Computed values

crystal; space group; case; method; result; expt.
triclinic Ag1 Ba3 Cr4 O32 P8; P1, No. 1; -; DFT-HSE06; volume 14 Å³/atom; -
monoclinic Cu24 Mo4 Pt1 Se32 Ti3; Cm, No. 8; -; DFT-HSE06; computed band gap 0.3 eV; -
cubic ordered ZnSe0.75S0.25; P-43m, No. 215; -; r²SCAN+rVV10; "elongation of the equilibrium shape 1; flatness of the equilibrium shape 1; share of the equilibrium shape on its main form of face 99 %; mean surface energy of the equilibrium shape 0.58 J/m²; formation energy of a 5 nm particle -0.754 eV per atom; sphericity of the equilibrium shape 0.909"; -
ScAgGa; P-6m2; -; DFT-r2SCAN; "density 6.71 g/cm³; energy above competing phases 7 meV/atom; cohesive energy 3.71 eV/atom; states at Fermi level 0.58 per eV per atom"; -
DyHf4Ru5; P4/mmm; -; DFT-r2SCAN; bulk modulus 186 GPa; -
hexagonal Li1 O2 Ta1; P63/mmc, No. 194; (0001) face; r²SCAN+rVV10; "semilocal electron affinity -0.61 eV; semilocal ionisation energy 1.53 eV"; -
monoclinic S3 Ti1; P21/m, No. 11; -; optB86b-vdW; volume 18 Å³/atom; volume 18.12 Å³/atom (293 K, diffraction)
monoclinic Be8 Pb1 Sb15 Si8; C2, No. 5; -; DFT-PBEsol; "shear modulus 34 GPa; Young's modulus 87 GPa"; -